Simulation summary

Q: What does DFT-PBE give for orthorhombic WMo in No. 65?
A: The average volume per atom is 15.9 Å³ per atom.

Task: estimate the DFT-PBEsol result for monoclinic Ge3Sn3Si2 in No. 8.
Answer: average volume per atom 26.2 Å³ per atom

Q: What does DFT-PBEsol give for Ge4Si in C2/m?
A: The average volume per atom is 22.3 Å³ per atom.

Q: What does optB88-vdW give for cubic CsSnI3 in No. 221?
A: The average volume per atom is 50.1 Å³ per atom.
When CsSnI3 (Pnma) is measured, the volume is 43.59 Å³/atom (300 K, diffraction).

Task: estimate the DFT-PBE result for Ge3Sn3N8 in P-6.
Answer: average volume per atom 14.7 Å³ per atom

Q: What does MACE-MPA-0+D3(BJ) (machine-learned potential) give for Sc2TaNbO8 in Immm?
A: The average volume per atom is 12.0 Å³ per atom.

Q: What does PET-MAD-S 1.6 (machine-learned potential) give for orthorhombic perovskite SrZrO3 in No. 62?
A: The average volume per atom is 13.9 Å³ per atom.
When it is measured, the volume is 13.79 Å³/atom (diffraction).

Q: What does DFT-PBE give for L12 PtAu3?
A: The average volume per atom is 17.3 Å³ per atom.

Task: estimate the DFT (r2SCAN) result for rhombohedral InGaZnO4 in No. 160.
Answer: average volume per atom 11.6 Å³ per atom

Task: estimate the DFT-PBEsol result for rhombohedral MgHgS2 in No. 160.
Answer: average volume per atom 23.9 Å³ per atom

Q: What does PBE+D3(BJ) give for Si2SeS3 in Cm?
A: The average volume per atom is 24.6 Å³ per atom.

Task: estimate the DFT (LDA) result for rhombohedral ScInO3 in No. 155.
Answer: average volume per atom 11.9 Å³ per atom

Task: estimate the DFT-PBE result for cubic perovskite KMgF3 in No. 221.
Answer: average volume per atom 13.3 Å³ per atom
When KMgF3 (Pm-3m) is measured, the volume is 12.70 Å³/atom (diffraction).

Task: estimate the rigid-ion Morse (force field) result for orthorhombic Mg3Zn2O5 in No. 71.
Answer: average volume per atom 9.3 Å³ per atom

Q: What does DFT-PBE give for monoclinic GaAlSb2 in No. 8?
A: The average volume per atom is 30.1 Å³ per atom.

Task: estimate the DFT-PBE result for orthorhombic VOTe in No. 65.
Answer: average volume per atom 16.8 Å³ per atom